We ran PBE+D3(BJ) on NbSSe [P3m1] and found that its lattice constant a is 3.357 Å, its lattice constant c is 23.66 Å, its density is 5.866 g/cm³ and its mean distance to the nearest neighbour is 2.516 Å.
When Ta3V3GaGe [R3] (under 20 GPa pressure) is calculated with GGA-PBE, the density of states within about 0.2 eV of the Fermi level is 1.417 states/eV per atom.
We ran optB88-vdW on Rb4CoAuC4 [P-3m1] and found that its net moment is 0.0 μB per atom.
We ran HSE06@PBE on ordered Ga$_{0.625}$Al$_{0.375}$N [Cm] (+1.2% isotropic strain within the (001) plane) and found that its computed smallest direct gap is 3.638 eV.
We ran GGA-PBEsol on PrRu3B2 [P6/mmm] (-3% biaxial strain parallel to (0001), zero out-of-plane strain) and found that its net moment is 0.0 μB per atom.
We ran r2SCAN+D3(BJ) on AlB$_5$N$_3$P$_3$ [P3m1] and found that its volume is 10 Å³ per atom.
We ran DFT-LDA on BiCo$_4$Ge [P$\bar{6}$m2] and found that its density of states within about 0.2 eV of the Fermi level is 1.213 states/eV per atom, its spin polarisation near the Fermi level is -21.38 % and its largest spin moment on one atom is 0.509 μB.
We ran DFT-LDA on ordered AuCl$_{0.5}$Br$_{0.5}$ [R$\bar{3}$m] and found that its density is 10.42 g/cm³, its mean distance to the nearest neighbour is 2.717 Å, its lattice constant a is 4.000 Å, its lattice constant c is 17.57 Å and its mean distance from the Au site to its 6 nearest neighbours is 2.735 Å.
We ran r2SCAN meta-GGA on a freestanding sheet of Hf$_2$S$_2$SeTe (+1.5% equibiaxial in-plane strain) and found that its mean distance to the nearest neighbour is 2.624 Å, its height between the outermost atoms is 3.713 Å, its shortest distance from Se to its first shell of neighbours is 2.665 Å and its longest distance from Se to its first shell of neighbours is 2.696 Å.
We ran optB86b-vdW+U on Co$_3$Li$_4$MnO$_8$ [R$\bar{3}$m] (remark: doubtful: it includes the strain energy of another functional's geometry) and found that its energy relative to the P2/m structure is 66.98 meV/atom.
We ran GGA-PBEsol on rock salt calcium monoselenide and found that its hole mass (harmonic mean over directions) is 0.374 m_e.
When manganese monoselenide [P6$_3$/mmc] (ε_[0001] = +1%, uniaxial) is calculated with GGA-PBE, the lowest optical phonon at the zone centre (negative if imaginary) is 83.28 cm⁻¹.
When Mn3ZnC (Pm-3m) is measured, a = 3.93 Å (powder). We ran GGA-PBEsol on Mn3ZnC [Pm-3m] (no spin) and found that its lattice constant a is 3.728 Å, its density is 7.763 g/cm³ and its mean distance to the nearest neighbour is 2.018 Å.
In the lab, PbZrO3 (orthorhombic (I), Pbam) shows a bulk modulus of 154 GPa (K0' fixed at 4, Birch-Murnaghan fit, X-ray diffraction). When cubic PbZrO3 [Pm-3m] is calculated with GGA-PBE, the bulk modulus is 157 GPa.
When ordered W$_{0.5}$Mo$_{0.5}$O$_3$ [P42$_1$2] is calculated with HSE06 hybrid DFT, the computed band gap is 1.6 eV.
Measurements on unstrained GaN (P63mc) find a volume of 11.52 Å³/atom (diffraction). We ran GFN1-xTB (tight binding) on zinc blende gallium mononitride (+2% isotropic strain within the (001) plane) and found that its volume is 13 Å³ per atom.
Experiment gives KNbO3 (orthorhombic perovskite, Amm2) a formation enthalpy of -1336 kJ/mol, or -2.769 eV/atom (powder, 298 K, oxide melt solution calorimetry with thermochemical cycle). When cubic potassium metaniobate is calculated with GGA-PBEsol (remark: doubtful: it includes the strain energy of another functional's geometry), the energy of formation is -2.6 eV per atom.
When N$_3$NbTaV [P3m1] (+1.2% isotropic strain within the (0001) plane) is calculated with GGA-PBE, the lattice constant a is 2.936 Å, the lattice constant c is 8.399 Å, the density is 9.717 g/cm³, the mean distance to the nearest neighbour is 2.182 Å, the shortest distance from Ta to its first shell of neighbours is 2.221 Å and the longest distance from Ta to its first shell of neighbours is 2.227 Å.
We ran r2SCAN meta-GGA on Co$_2$SnTa [Fm$\bar{3}$m] (remark: doubtful: the cell is unstable against strain in DFT) and found that its longitudinal speed of sound in a polycrystal is 5.260 km/s, its transverse speed of sound in a polycrystal is 2.830 km/s and its elastic Debye temperature is 385.2 K.
Measurements on BP (F-43m) find a Poisson's ratio of 0.19, a Vickers hardness of 33 GPa (indentation) and a Debye temperature of 985 K. We ran PET-OMat-S (machine-learned potential) on wurtzite boron monophosphide and found that its elastic constant C44 is 137.2 GPa, its Poisson's ratio (Hill average) is 0.123, its Vickers hardness (empirical estimate) is 23.88 GPa, its longitudinal speed of sound in a polycrystal is 11.17 km/s, its transverse speed of sound in a polycrystal is 7.325 km/s and its elastic Debye temperature is 1050 K.
We ran MACE-MPA-0+D3(BJ) (machine-learned potential) on zirconium nickel stannide half-Heusler and found that its bulk modulus is 151 GPa.
We ran AM05 on ordered Si$_{0.5}$Ge$_{0.5}$ [Pmma] (remark: doubtful: it includes the strain energy of another functional's geometry) and found that its energy of formation is 0.0 eV per atom.
We ran GGA-PBEsol on GeNiPtSi [Pm] (at p = 2.5 GPa) and found that its volume is 14 Å³ per atom.
When Cl$_2$INaO$_2$ [Cmcm] is calculated with GGA-PBEsol (remark: doubtful), the hole mass (harmonic mean over directions) is 2.628 m_e.
When Ta [Im-3m] is calculated with GGA-PBEsol, the density of states within about 0.2 eV of the Fermi level is 1.308 states/eV per atom and the mean Fermi velocity is 6.106 10⁵ m/s.
We ran GGA-PBEsol on MoTi [Cmmm] and found that its density of states within about 0.2 eV of the Fermi level is 1.145 states/eV per atom and its mean Fermi velocity is 4.626 10⁵ m/s.
When Al$_6$TiW [Cmmm] is calculated with EAM (force field) (remark: doubtful: it relaxed to a cell whose proportions differ from the given one's by over 8%), the volume is 17 Å³ per atom.
When La$_2$MgO$_4$ [I4/mmm] (+0.8% isotropic strain within the (001) plane) is calculated with r2SCAN meta-GGA, the mean electron mass is 0.57 electron masses.
We ran PET-OMat-S (machine-learned potential) on Zr2CN [Pmmn] and found that its energy of formation is -1.4 eV per atom.
We ran GGA-PBEsol on dhcp palladium and found that its density of states within about 0.2 eV of the Fermi level is 2.192 states/eV per atom, its mean Fermi velocity is 2.376 10⁵ m/s and its energy relative to the I4/mmm structure is -27.71 meV/atom.
When Pt2GeSi [P21/m] (-1.5% biaxial strain in the (010) plane) is calculated with GGA-PBE, the density of states within about 0.2 eV of the Fermi level is 0.266 states/eV per atom, the energy relative to the unstrained cell is 4.689 meV/atom and the mean in-plane stress, positive in tension is -3.055 GPa.
We ran PET-MAD-S 1.6 (machine-learned potential) on GeScInSe4 [I-4m2] (+3% biaxial strain parallel to (001), zero out-of-plane strain) and found that its energy relative to the unstrained cell is 18.78 meV/atom and its mean in-plane stress, positive in tension is 3.809 GPa.